| Compound | Symmetry | System | Theory | Remark | Formation energy [eV/atom] | observed |
|---|---|---|---|---|---|---|
| TiTaWAl | P4mm, tetragonal | - | MS-PBEl | doubtful: it includes the strain energy of another functional's geometry | -0.2 | - |
| ordered Sn0.5Ge0.5TaO3 | C2, monoclinic | - | MACE-MPA-0 (machine-learned potential) | - | -2.2 | - |
| Ga5P2AsSb2 | Imm2 | - | DFT (PBEsol) | - | -0.2 | - |
| Hf3PdNiCuAl3 | P-6, hexagonal | - | BEEF-vdW | - | -0.6 | - |
| MnNi5 | Cmmm, orthorhombic | - | hybrid DFT (HSE06) | doubtful: it includes the strain energy of another functional's geometry | -0.2 | - |
| KScTe4 | P4/nbm, tetragonal | - | MS2 | doubtful: it includes the strain energy of another functional's geometry | -0.9 | - |
| ordered In0.4Ga0.6P | C2, monoclinic | - | PET-MAD-S 1.6 (machine-learned potential) | - | -0.4 | - |
| BaSbSe2F | P2_1/c, monoclinic | freestanding sheet, layer count 1 | SevenNet-0+D3(BJ) (machine-learned potential) | - | -1.7 | - |
| AlB2-type ZrB2 | P6/mmm, hexagonal | - | r2SCAN+SOC | - | -1.1 | formation enthalpy = -279 kJ/mol, or -0.9639 eV/atom (298 K, calorimetry) |
| ordered HfSe0.5S0.5Te | C2/m, monoclinic | - | PET-MAD-S 1.6 (machine-learned potential) | doubtful: it includes the strain energy of another functional's geometry | -1.3 | - |
| ordered Hf0.75Ti0.25Se2 | R-3m, rhombohedral | freestanding sheet, layer count 1 | r2SCAN+D3(BJ) | - | -1.4 | - |
| CuCd2GaS4 | I-42m, tetragonal | - | DFT (r2SCAN) | - | -0.7 | - |